First-principles data

Rb2ThBr2I4 (space group C2/m)
functional: DFT-r2SCAN
⟨ε_∞⟩: 3.218
direction-averaged n(0): 1.794

cubic Sc3GaN (space group Pm-3m)
functional: DFT-HSE06
DOS near E_F (about ±0.2 eV): 0.376 states/eV per atom

MoCo (space group Pmma)
functional: r2SCAN+rVV10
remark: doubtful: it includes the strain energy of another functional's geometry
formation enthalpy: 0.2 eV per atom

cubic CrIn4 (space group Im-3m)
functional: HISS
DOS near E_F (about ±0.2 eV): 0.120 states/eV per atom

Ba2IrO4 (space group I4/mmm), +2.4% shear strain between [100] and [001]
functional: WC
DOS near E_F (about ±0.2 eV): 0.537 states/eV per atom

cubic LiZrIrSn (space group F-43m)
functional: DFT-r2SCAN
direction-averaged lattice contribution to the thermal conductivity at 300 K: 11.53 W m-1 K-1
average κ_L at 300 K (isotopically pure): 12.08 W m-1 K-1

La2Ni2GeP (space group P-6m2)
functional: DFT-r2SCAN
phonon-limited basal-plane resistivity at 300 K: 34.02 uOhm cm
phonon-limited electrical resistivity ρ_c at 300 K: 564.9 uOhm cm
electron-phonon mass enhancement parameter λ: 0.364
electronic mean free path ℓ at 300 K: 5.714 nm

tetragonal V4CuZn (space group P4/mmm)
functional: rSCAN
DOS near E_F (about ±0.2 eV): 0.735 states/eV per atom

rhombohedral diniobium nitride (space group R-3m), at 8 GPa
functional: DFT-HSE06
DOS near E_F (about ±0.2 eV): 0.468 states/eV per atom
average v_F: 5.564 10⁵ m/s

tetragonal Cs2LiAuF6 (space group I4/mmm), shear strain of +4.5% between the [110] and [001] directions
functional: DD-r2SCANH
calculated lowest direct band-gap energy E_dir: 6.331 eV

CaCo2SiSn (space group I4mm)
functional: DFT-r2SCAN
DOS near E_F (about ±0.2 eV): 0.372 states/eV per atom

tetragonal zinc silicate (space group I-42m)
functional: LDA+U
atomic volume: 11 Å³ per atom
experiment: Zn2SiO4 (R-3): volume = 12.42 Å³/atom (diffraction)